| Crystal | Symmetry | Case | Theory | Remark | Result | experiment |
|---|---|---|---|---|---|---|
| orthorhombic AgMgAlF₆ | Imma | - | r²SCAN | - | atomic volume 14 Å³/atom | - |
| orthorhombic Ra₃Bi₂O₆ | Cmcm | - | r²SCAN | - | atomic volume 20 Å³/atom | - |
| orthorhombic Ba₂MnFeO₅ | Pma2 | - | r²SCAN | - | crystallographic density D_x 6.04 g/cm3; E_coh 5.32 eV atom⁻¹ | - |
| Y3Rh4Si4 | I-43m | - | r²SCAN | - | net magnetization 0.0 μ_B/atom | - |
| Ca2NiO2(PO4) | Cmc21 | - | r²SCAN+U | - | E_f -2.6 eV atom⁻¹ | - |
| KB2H7 | Pbca | - | r²SCAN | - | crystallographic density D_x 1.04 g/cm3; energy above the lowest-energy combination of other phases 41 meV per atom; E_coh 3.24 eV atom⁻¹ | - |
| rhombohedral KInSe₂ | R3̄m | - | HSE06 | - | calculated smallest direct gap 2.26 eV | KInSe2 (C2/c): band gap = 2.71 eV (film, UV/visible spectroscopy) |
| orthorhombic TaMnBe | Cmcm | double counting: fixed, kelvin: 600 | PBEsol+DMFT at 600 K with a fixed double counting | - | proportion of states on the magnetic ions at the poorer edge of the DMFT band gap, defined as 0 if the gap is absent or set by a broad band 0.0 %; average long-lived magnetic moment of the Mn atoms from DMFT 0.4 Bohr magnetons | - |
| cubic Pb₂TiTcO₆ | Fm3̄m | - | r²SCAN+rVV10 | - | crystallographic density D_x 8.84 g/cm3; energy above the lowest-energy combination of other phases 8 meV per atom; E_coh 5.56 eV atom⁻¹ | - |
| trigonal Zr₃Se₂S₄ | P3m1 | - | r²SCAN+rVV10 | - | E_f -1.7 eV atom⁻¹ | - |
| CeTa4B4 | Immm | - | PBE | - | net magnetization 0.0 μ_B/atom | - |
| tetragonal Sr₂CrOsO₆ | I4/m | - | r²SCAN | - | max. atomic moment 2.21 Bohr magnetons; μ_0M_s 0.00 T; energy of the lowest non-ferromagnetic order relative to the ferromagnetic state -273 meV per magnetic atom | Sr2CrOsO6 (R-3): ordered moment = 2.03 μB (for Cr, give or take 0.3, at 2 K, by neutron diffraction, on a powder); Sr2CrOsO6 (R-3): saturation moment per atom = 0.022 μB (polycrystal, 4.5 K, vibrating-sample magnetometry up to 35 T) |
| rhombohedral CoTcI₆ | R3 | - | r²SCAN+U+rVV10 | the magnetic order is undecided | max. atomic moment 2.60 Bohr magnetons; μ_0M_s 0.00 T | - |
| orthorhombic NbBeGe | Pnma | - | r²SCAN | - | atomic volume 13 Å³/atom | - |
| K2MoCl6 | Fm-3m | - | PBE | - | calculated energy gap 0.0 eV | - |
| cubic Sr₂OsH₆ | Fm3̄m | - | G0W0 from HSE06 | - | minimum direct G0W0 band gap (HSE06 starting point) 4.53 eV; G0W0 offset of the lowest direct gap above the band gap (HSE06 starting point) 0.02 eV | - |
| orthorhombic CsRbO | Pnma | - | r²SCAN | - | E_f -1.1 eV atom⁻¹ | - |
| tetragonal LiYAs₂ | P4/nmm | - | PBE | - | E_f -1.0 eV atom⁻¹ | - |
| tetragonal LiInSnTe₄ | I4̄ | - | HSE06 | - | calculated energy gap 1.5 eV | - |
| tetragonal Ba₅Te₃F₄ | P4/mmm | - | r²SCAN+rVV10 | - | crystallographic density D_x 5.60 g/cm3; energy above the lowest-energy combination of other phases 26 meV per atom; E_coh 5.01 eV atom⁻¹ | - |
| tetragonal Tl₂Cd₃Te₄ | P4₂/nnm | - | PBEsol | - | crystallographic density D_x 7.25 g/cm3 | - |
| rhombohedral La₄Zr₃O₁₂ | R3 | - | r²SCAN | - | E_f -3.7 eV atom⁻¹ | - |
| cubic CsBaBi | F4̄3m | - | r²SCAN+rVV10 | - | crystallographic density D_x 4.92 g/cm3; E_coh 2.62 eV atom⁻¹ | - |
| orthorhombic LiEuF₃ | Pnma | - | r²SCAN | - | atomic volume 12 Å³/atom | - |
| monoclinic VPS₃ | C2/m | - | HSE06+D3 | - | net magnetization 0.0 μ_B/atom | - |
| cubic CoTaF₆ | Fm3̄m | - | r²SCAN+U | - | net magnetization 0.0 μ_B/atom | - |
| orthorhombic Fe₃O₄ | I2₁2₁2₁ | - | r²SCAN+U | - | crystallographic density D_x 5.08 g/cm3; energy above the lowest-energy combination of other phases 16 meV per atom | Fe3O4 (inverse spinel, Fd-3m): density = 5.197 g/cm³ |
| trigonal TiSbTe₂ | P3̄m1 | - | r²SCAN+D4 | - | E_f -0.6 eV atom⁻¹ | - |
| tetragonal TeO₂ | P4₂/ncm | - | r²SCAN+rVV10 | - | net magnetization 0.0 μ_B/atom | - |
| tetragonal CaCuSeF | P4/nmm | - | r²SCAN | - | crystallographic density D_x 5.13 g/cm3; energy above the lowest-energy combination of other phases 11 meV per atom; E_coh 4.57 eV atom⁻¹ | - |
| HfCoGe | Pnma | no spin | r²SCAN | - | B_0 178 GPa | - |
| orthorhombic LaPtAu | Pnma | - | r²SCAN | - | E_f -1.0 eV atom⁻¹ | - |